formula, method, remark, computed VBM–CBM gap [eV], experimental value
NaCl-type NPr, HSE, 4f levels left out, 0.54, smallest direct gap = 1.03 eV (optical absorption edge)